DFT results

Q: What does GLLB-SC give for cubic perovskite O3PbTi?
A: The calculated Eg (direct) is 3.075 eV.

Q: What does revTPSS give for Ge5SnN8 (space group I-4)?
A: The calculated Eg (direct) is 1.115 eV.

Task: estimate the HSE06@PBE result for defect chalcopyrite CdGa2Se4 (space group I-4) ((001) plane strained biaxially by -3%, remaining dimensions unchanged).
Answer: calculated Eg (direct) 2.351 eV
In the lab, unstrained CdGa2Se4 (I-4) shows a smallest direct gap of 2.43 eV (direct, optical absorption).

Task: estimate the PBEsol result for tetragonal CsCu2Hf2N4Rb (space group I-42m).
Answer: calculated Eg (direct) 0.710 eV

Q: What does HSE06 give for rhombohedral H6Na3O7Ta (space group R3) (ε_biax = +2.4% in the (0001) plane)?
A: The calculated Eg (direct) is 6.082 eV.

Task: estimate the HSE06@PBE result for tetragonal AlBa2O6Ta (space group P4/mmm).
Answer: calculated Eg (direct) 3.144 eV

Task: estimate the PBE0@PBE result for CdP2 (space group I4122) (+1.5% shear strain between [110] and [001]).
Answer: calculated Eg (direct) 2.729 eV
In the lab, unstrained CdP2 (P43212) shows a band gap of 2.06 eV (single crystal, 300 K).

Q: What does HSE06+D3(BJ) give for AgO4I (space group I-42m) (+2% biaxial strain in the (001) plane)?
A: The calculated Eg (direct) is 2.303 eV.